Computed values

formula & symmetry & system & method & remark & result & experiment \\
\hline
InAuSe$_{2}$ & P3m1 & - & PBE+D3(BJ) & - & volume 28.0 Å³/atom & - \\
BiNbP2I2 & P2/m & - & DFT (PBE) & - & density of states within about 0.2 eV of the Fermi level 0.461 states/eV per atom & - \\
Mo$_{2}$FeKO$_{8}$ & P$\bar{3}$m1 & - & PBE+U & - & formation energy -2.08 eV/atom & - \\
ordered CdSe$_{0.5}$Te$_{0.5}$ & R3m & +2% biaxial strain in the (0001) plane, other dimensions held & DFT (PBEsol) & - & energy relative to the unstrained cell 7.023 meV/atom; mean in-plane stress, positive in tension 1.928 GPa & - \\
BiSbS$_{3}$ & R3m & - & PBE+D3 & without LO-TO splitting & highest zone-center phonon frequency 272 cm-1 & - \\
Cr$_{2}$In$_{2}$O$_{7}$ & R$\bar{3}$m & - & PBE+U & - & formation energy -1.93 eV/atom & - \\
MoCrO$_{6}$ & P2$_{1}$/m & - & rev-vdW-DF2 & - & density 4.108 g/cm³; mean distance to the nearest neighbour 1.710 Å; lattice constant a 4.041 Å; lattice constant b 3.576 Å; lattice constant c 13.65 Å; β of the conventional cell 90.25 ° & - \\
RhHfSi & P$\bar{6}$2m & - & SevenNet-0 (machine-learned potential) & - & elastic constant C44 59.05 GPa; Poisson's ratio (Hill average) 0.389; longitudinal speed of sound in a polycrystal 4.703 km/s; transverse speed of sound in a polycrystal 2.005 km/s; elastic Debye temperature 268.4 K & - \\
AlGaO$_{3}$ & R3c & - & DFT (PBE) & - & volume 9.4 Å³/atom & - \\
CdP4 & P21/c & - & DFT (PBEsol) & - & bulk modulus 65 GPa & - \\
CuCrS2 & R3m & +2% biaxial strain in the (0001) plane & DFT (PBEsol) & - & volume 16.1 Å³/atom & unstrained CuCrS2 (R3m): volume 16.35 Å³/atom (diffraction) \\
beta-silicon nitride & P6$_{3}$/m & +0.75% uniaxial strain along [0001] & DFT (PBE) & without LO-TO splitting & highest zone-center phonon frequency 1021 cm-1 & unstrained Si3N4 (P63/m): highest zone-centre phonon 1047 cm⁻¹ (Raman) \\
wurtzite beryllium selenide & - & +3% biaxial strain in the (0001) plane & DFT (r2SCAN) & - & calculated smallest direct gap 4.064 eV & unstrained BeSe (zincblende, F-43m): smallest direct gap 5.5 eV (direct gap at zone centre) \\
ordered BaTi$_{0.5}$Zr$_{0.5}$O$_{3}$ & P4/mmm & - & SevenNet-l3i5 (machine-learned potential) & - & volume 14.3 Å³/atom & - \\
BGaAl$_{2}$Sb$_{4}$ & Cm & - & DFT (r2SCAN) & - & density 4.899 g/cm³; mean distance to the nearest neighbour 2.485 Å; lattice constant a 13.95 Å; lattice constant b 4.180 Å; lattice constant c 7.329 Å; β of the conventional cell 99.66 ° & - \\
SnPbLi$_{2}$ & P4/mmm & +3% uniaxial strain along [110] & DFT (PBE) & doubtful & energy relative to the unstrained cell 3.069 meV/atom & - \\